With PBEsol, we obtain for rhombohedral MgSc2HfO6 (R3, #146) a shear modulus (Hill average) of 80.93 GPa, a Young's modulus (Hill average) of 210.0 GPa, an elastic constant C11 of 307.6 GPa, an elastic constant C12 of 147.7 GPa and an elastic constant C13 of 104.3 GPa.
With r²SCAN-L, we obtain for hexagonal Ti3N (P6_322, #182) (remark: doubtful: the average over energy may be far from the value at the Fermi level itself, and can even change the other way) a density of states within about 0.2 eV of the Fermi level of 0.543 states/eV per atom.
Calculations on Pb5Sn2Se2Te5 (R3m) with PBEsol (remark: doubtful: the gap is so narrow that the bands may be inverted) yield a mean electron mass of 0.11 electron masses.
With LDA, we obtain for tetragonal AuAg4 (I4/m, #87) (remark: doubtful: it includes the strain energy of another functional's geometry) an energy of formation of 0.00 eV per atom.
Calculations on rhombohedral Eu3HgSTe3 (R3m, #160) (+2% isotropic strain within the (11-20) plane) with PBEsol yield a volume of 29.9 Å³ per atom.
With EAM (force field), we obtain for monoclinic PdAu2 (C2/m, #12) ([010] axis strained uniaxially by -2.4%) a volume of 16.2 Å³ per atom.
Calculations on CoPd2Zn (P4mm) (+0.75% biaxial strain in the (001) plane) with LDA yield an orbital moment of the most magnetic element of 0.089 μB, an energy relative to the unstrained cell of 0.568 meV/atom and a mean in-plane stress, positive in tension of 0.860 GPa.
Calculations on orthorhombic WGeO4 (Pnna, #52) with PBEsol yield an energy of formation of -1.86 eV per atom.
Calculations on orthorhombic Zn4SSe2Te (Pmm2, #25) (at p = 2 GPa) with PET-MAD-S 1.6 (machine-learned potential) yield a volume of 22.5 Å³ per atom.
Calculations on FeMnO3 (P21/m) with PBEsol yield a density of 5.170 g/cm³, a mean distance to the nearest neighbour of 1.928 Å, a lattice constant a of 5.204 Å, a lattice constant b of 2.872 Å, a lattice constant c of 6.963 Å and a β of the conventional cell of 101.4 °. Experiment gives FeMnO3 (bixbyite, Ia-3) a density of 4.945 g/cm³.
With LAK, we obtain for rhombohedral SrAgCl6 (R-3m, #166) a density of states within about 0.2 eV of the Fermi level of 0.266 states/eV per atom.
Calculations on PbZrO3 (Amm2) with LDA+SOC yield a theoretical smallest direct gap of 2.663 eV.
With PBEsol+DMFT, we obtain for WFe2Ni (P4/mmm) (-0.8% biaxial strain in the (001) plane) a largest lasting moment of a d shell in the paramagnet of 0.512 μB, a largest instantaneous moment of a d shell of 1.822 μB and a mass enhancement of the quasiparticles of 1.682.
Calculations on rhombohedral SiI3 (R-3, #148) with evGW0@r²SCAN yield a theoretical smallest direct gap of 5.471 eV.
With r²SCAN+D3(BJ), we obtain for triclinic W2MoSe3STe2 (P1, #1) (P1 ordered phase, 46% dissimilar pairs) a volume of 21.7 Å³ per atom.
With HSE03, we obtain for trigonal Al7InP8 (P-3m1, #164) a theoretical band gap of 0.00 eV.
Calculations on tetragonal Ta4Pt5Pd (P4/mmm, #123) with PBEsol yield an energy of formation of -0.58 eV per atom.
Calculations on NpS (Fm-3m) with PBEsol yield a volume of 19.9 Å³ per atom.
Calculations on hexagonal FeN3O3Br (P6_3mc, #186) (at p = 2 GPa) with r²SCAN+rVV10 (remark: doubtful) yield a hole mass (harmonic mean over directions) of 2.492 m_e.
Calculations on monoclinic Cu2HfSSe2 (C2/m, #12) with OFR2 yield an energy of formation of -0.86 eV per atom.
With HSE06, we obtain for orthorhombic InAl2GaP3Sb (Imm2, #44) a volume of 23.7 Å³ per atom.
Calculations on cubic Na2O (Fd-3m, #227) (+1% isotropic strain within the (111) plane) with r²SCAN0 yield a volume of 40.8 Å³ per atom. In experiments on unstrained Na2O (Fm-3m), the volume is 14.25 Å³/atom (diffraction).
With r²SCAN+D3(BJ), we obtain for rhombohedral COSe (R3m, #160) (+3% isotropic strain within the (10-10) plane) a volume of 24.1 Å³ per atom.
With r2SCAN, we obtain for tetragonal Mg5Y (P4/mmm, #123) a reflectance at 589 nm of 72.09 %, a refractive index at 589 nm of 2.184, an extinction coefficient at 589 nm of 4.600, a refractive index at 193 nm of 0.347 and an extinction coefficient at 193 nm of 1.463.